compound, space group, system, theory, calculated band gap Eg [eV], expt.
cubic NaSrHfSbO₆, F4̄3m, -, HSE06, 5.46, -
orthorhombic CaIn₂S₄ (calcium indium sulfide), Pnma, -, HSE06, 2.56, CaIn2S4 (Fd-3m): band gap 1.98 eV
Y8CN3, R-3m, -, r²SCAN, 0.00, -
orthorhombic ScVO₃, Pnma, -, HSE06, 2.69, -
triclinic SrCaYBiO₆, P1̄, -, r²SCAN, 2.75, -
TlSe-type thallium indium sulfide, -, -, DD-RSH-CAM with spin-orbit coupling, 1.51, "TlInS2 (layered, C2/c): band gap 2.28 eV (fundamental absorption edge)"
monoclinic Sr₃Zn₂Ga, C2/c, -, r²SCAN, 0.00, -
triclinic Mg₁₅Zn₉Se₁₆S₈, P1, non-spin-polarized, r²SCANh, 3.65, -